When Al2SbP (space group I-42d) is calculated with r2SCAN+rVV10, the average Bader volume of Al is 7.9 Å³, the average Bader volume of Sb is 45.1 Å³ and the average Bader volume of P is 36.6 Å³.
We ran r²SCAN on Sc<sub>12</sub>Cu<sub>6</sub>Sn (space group Im-3) and found that its CIELAB lightness L* is 81, its CIE a* is -4, its color parameter b* is 10 and its chroma in the CIE L*a*b* colour space is 11.
When La2ONBr (space group C2/m) is calculated with r²SCAN, the magnitude of e²qQ/h at the N site is 0.859 MHz, the highest NQR transition frequency for N is 0.798 MHz, the principal EFG component V<sub>zz</sub> at the Br site is 1.89 ×10²¹ V/m², the asymmetry parameter η of the Br EFG tensor is 0.93, the magnitude of e²qQ/h at the Br site is 14.1 MHz and the highest NQR transition frequency for Br is 7.98 MHz.
We ran r²SCAN on K<sub>2</sub>PuF<sub>6</sub> (space group Immm) and found that its formation energy is -3.6 eV/atom.
We ran r²SCAN on Ti<sub>2</sub>RhPtAl<sub>2</sub> (space group P-6m2) and found that its ε<sub>2</sub>^inter(3 eV) is 11 and its ε<sub>2</sub>^inter(5 eV) is 8.3.
When HfZrZn<sub>2</sub>In (space group Amm2) is calculated with r²SCAN, the Bader partial charge averaged over Hf sites is 1.15 e, the Bader partial charge averaged over Zr sites is 1.16 e, the Bader partial charge averaged over Zn sites is -0.76 e and the Bader partial charge averaged over In sites is -0.79 e.
We ran r²SCAN on Y<sub>5</sub>Ru<sub>2</sub>Sn (space group I4/mcm) and found that its magnetic moment per atom is 0.1 μB per atom.
We ran HSE on Rb<sub>3</sub>Ca(AsO<sub>4</sub>)<sub>2</sub> (space group C2/m) and found that its calculated bandgap is 2.5 eV.
When La<sub>2</sub>Pd<sub>6</sub>As (space group C2/m) is calculated with r²SCAN, the La-5d N(E<sub>F</sub>) per eV per La atom is 0.48, the La-4f N(E<sub>F</sub>) per eV per La atom is 0.074, the Pd-4d N(E<sub>F</sub>) per eV per Pd atom is 0.53, the As-4s N(E<sub>F</sub>) per eV per As atom is 0.033 and the As-4p N(E<sub>F</sub>) per eV per As atom is 1.13.
We ran HSE on Hf3TiS8 (space group R-3m) and found that its calculated bandgap is 1.4 eV.
We ran r2SCAN+rVV10 on C8H10CuN8O6 (space group P-1) and found that its volume per atom is 10 Å³ per atom. When it is measured, the volume is 10.11 Å³/atom (193 K, diffraction).
When V2W5 (space group C2/m) is calculated with r²SCAN, the CIELAB lightness L* is 79, the CIE a* is 2, the color parameter b* is 1 and the chroma in the CIE L*a*b* colour space is 2.
When Cs<sub>3</sub>Al<sub>2</sub>P<sub>3</sub> (space group P2<sub>1</sub>/m) is calculated with r2SCAN+rVV10, the principal EFG component V<sub>zz</sub> at the Al site is -2.09 ×10²¹ V/m², the asymmetry parameter η of the Al EFG tensor is 0.75, the magnitude of e²qQ/h at the Al site is 7.42 MHz and the highest NQR transition frequency for Al is 2.05 MHz.
We ran r²SCAN on Ti4AuZnC2 (space group P-6m2) and found that its formation energy is -0.7 eV/atom.
When PrSc(BO3)2 (space group R-3) is calculated with r²SCAN, the E(VB) − E(VB−1) is 0.30 eV.
We ran r²SCAN on Ti<sub>3</sub>BiH (space group Pm-3m) and found that its real part of the dielectric function at 633 nm is 0.94 and its dielectric loss factor ε″ at 633 nm wavelength is 20.
We ran r²SCAN on BaPd<sub>2</sub>F<sub>6</sub> (space group I4/mmm) and found that its bulk-to-shear modulus ratio is 3.24, its longitudinal sound velocity is 4.46 km s⁻¹, its shear sound velocity is 2.09 km s⁻¹, its average acoustic velocity is 2.35 km s⁻¹, its Debye temperature is 278 K and its κ<sub>L</sub>,min is 0.76 W/m·K.
When NaSr<sub>2</sub>IO<sub>6</sub> (space group P2<sub>1</sub>/c) is calculated with r²SCAN, the magnitude of e²qQ/h at the Sr site is 31.4 MHz, the highest NQR transition frequency for Sr is 5.13 MHz, the principal EFG component V<sub>zz</sub> at the I site is -0.31 ×10²¹ V/m², the asymmetry parameter η of the I EFG tensor is 0.67, the magnitude of e²qQ/h at the I site is 5.21 MHz and the highest NQR transition frequency for I is 1.45 MHz.
We ran r²SCAN on ScCoIn<sub>2</sub> (space group Cmcm) and found that its per-atom electron population of the occupied Sc(3d) states is 1.8, its occupied Sc 3d band centre relative to E<sub>F</sub> is -1.74 eV, its per-atom electron population of the occupied Co(3d) states is 7.9, its occupied Co 3d band centre relative to E<sub>F</sub> is -1.83 eV, its per-atom electron population of the occupied In(5s) states is 1.1 and its occupied In 5s band centre relative to E<sub>F</sub> is -5.86 eV.
We ran r²SCAN on Y3Mg2C (space group Cmmm) and found that its plasma frequency ω<sub>p</sub> is 2.32 eV, its Fermi velocity v<sub>F</sub> (rms) is 2.89 ×10⁵ m/s, its ρλ is 29.7 ×10⁻¹⁶ Ω m², its smallest intraband plasma frequency is 1.44 eV, its maximum plasma frequency is 3.02 eV and its ρλ product along the best axis is 20.0 ×10⁻¹⁶ Ω m².
When RbPdSe (space group C2/m) is calculated with r2SCAN+rVV10, the plasma frequency ω<sub>p</sub> is 3.11 eV, the Fermi velocity v<sub>F</sub> (rms) is 6.45 ×10⁵ m/s, the ρλ is 34.3 ×10⁻¹⁶ Ω m², the smallest intraband plasma frequency is 0.14 eV, the maximum plasma frequency is 5.03 eV and the ρλ product along the best axis is 13.5 ×10⁻¹⁶ Ω m².
When Sc<sub>2</sub>Fe<sub>3</sub>Rh (space group P6<sub>3</sub>/mmc) is calculated with r²SCAN, the per-atom electron population of the occupied Sc(3d) states is 1.9, the occupied Sc 3d band centre relative to E<sub>F</sub> is -1.88 eV, the per-atom electron population of the occupied Fe(3d) states is 6.7, the occupied Fe 3d band centre relative to E<sub>F</sub> is -2.60 eV, the per-atom electron population of the occupied Rh(4d) states is 8.4 and the occupied Rh 4d band centre relative to E<sub>F</sub> is -3.07 eV.
We ran HSE on Sr<sub>3</sub>Si<sub>5</sub> (space group Fdd2) and found that its calculated bandgap is 0.0 eV.
When ScRuRhIn (space group Pmmm) is calculated with r²SCAN, the principal EFG component V<sub>zz</sub> at the Sc site is -0.81 ×10²¹ V/m², the asymmetry parameter η of the Sc EFG tensor is 0.91, the magnitude of e²qQ/h at the Sc site is 4.32 MHz, the highest NQR transition frequency for Sc is 0.845 MHz, the principal EFG component V<sub>zz</sub> at the Ru site is 3.69 ×10²¹ V/m² and the asymmetry parameter η of the Ru EFG tensor is 0.49.